r2SCAN0+D4 run on Al5GaNP2As3 in #8 finished: computed widest DOS gap near the Fermi level EF = 1.628 eV, computed E_gap (HOMO-LUMO) = 1.628 eV
AM05 run on BaZrO3 in P4/mmm, under +1.5% of biaxial strain in the (001) plane finished: computed widest DOS gap near the Fermi level EF = 2.936 eV, computed E_gap (HOMO-LUMO) = 2.936 eV; vs lab value: unstrained BaZrO3 (cubic perovskite, Pm-3m): band gap 5.33 eV
DFT (PBE) run on zinc-blende ZnS in F-43m finished: computed widest DOS gap near the Fermi level EF = 2.012 eV, computed E_gap (HOMO-LUMO) = 2.012 eV; vs lab value: band gap 3.8 eV (cubic, single crystal)
HSE06@PBE run on Mo4Se5S3 in P1, neutral Se-on-S antisite (site 1 of 3), 24-atom cell finished: computed widest DOS gap near the Fermi level EF = 1.315 eV, computed E_gap (HOMO-LUMO) = 1.315 eV
DFT-LDA run on Be4Se3S in #215, V_S⁰, periodic cell with 64 atoms finished: computed widest DOS gap near the Fermi level EF = 1.726 eV, computed E_gap (HOMO-LUMO) = 1.726 eV
DFT (PBEsol) run on As2Te3, neutral Te vacancy (site 2 of 2) in a sheet, 30-atom cell (remark: doubtful: it relaxed to a cell whose proportions differ from the given one's by over 8%) finished: computed widest DOS gap near the Fermi level EF = 0.780 eV, computed E_gap (HOMO-LUMO) = 0.780 eV
PW91 run on GeSi2 in #8, Ga_Ge (site 1 of 3), 6.25% Ga substitution finished: computed widest DOS gap near the Fermi level EF = 0.485 eV, computed E_gap (HOMO-LUMO) = 0.000 eV
HSE06@PBE run on PbFCl-type BaHCl, V_H⁰, periodic cell with 24 atoms finished: computed widest DOS gap near the Fermi level EF = 3.283 eV, computed E_gap (HOMO-LUMO) = 0.806 eV, total magnetization of the cell = 1 μ_B, largest local spin magnetic moment μ_spin = 0.029 μ_B
r2SCAN+rVV10 run on CrO3 in #40, V_O⁰ (site 3 of 3), periodic cell with 32 atoms finished: computed widest DOS gap near the Fermi level EF = 0.871 eV, computed E_gap (HOMO-LUMO) = 0.099 eV; vs lab value: undoped CrO3 (Ama2): band gap 2.0 eV
r2SCAN meta-GGA run on monoclinic BiSbO4 finished: computed widest DOS gap near the Fermi level EF = 2.886 eV, computed E_gap (HOMO-LUMO) = 2.886 eV
DFT-LDA run on AlBN2 in #115, In_Al, 1-in-8 replacement finished: computed widest DOS gap near the Fermi level EF = 3.014 eV, computed E_gap (HOMO-LUMO) = 3.014 eV
HSE06+D3(BJ) run on InGa3Al2N6 in #156, C_N (site 3 of 6), 1-in-18 replacement (remark: doubtful: differences from other cells or methods may come from unequal k-meshes, smearings or other settings) finished: computed widest DOS gap near the Fermi level EF = 1.521 eV, total magnetization of the cell = 0.000 μ_B, largest local spin magnetic moment μ_spin = 0.000 μ_B
DFT (PBE) run on NaLiTaNbO6 in #5 finished: computed widest DOS gap near the Fermi level EF = 3.867 eV, computed E_gap (HOMO-LUMO) = 3.867 eV
DFT (PBEsol) run on ZrVF6 in I4/mmm, neutral Zr-on-V antisite, 32-atom cell (remark: doubtful) finished: computed widest DOS gap near the Fermi level EF = 0.463 eV
DFT (PBEsol) run on wurtzite BeO in P63mc, Li substituting for Be, under +2.4% of biaxial strain in the (0001) plane, 12.5% Li finished: computed widest DOS gap near the Fermi level EF = 6.612 eV, computed E_gap (HOMO-LUMO) = 0.000 eV; vs lab value: undoped BeO (wurtzite, P63mc): band gap 10.6 eV
HSE06@PBE run on BN, Sn_B in a sheet, 1-in-16 replacement finished: computed widest DOS gap near the Fermi level EF = 3.792 eV, computed E_gap (HOMO-LUMO) = 1.423 eV, total magnetization of the cell = 1 μ_B, largest local spin magnetic moment μ_spin = 0.192 μ_B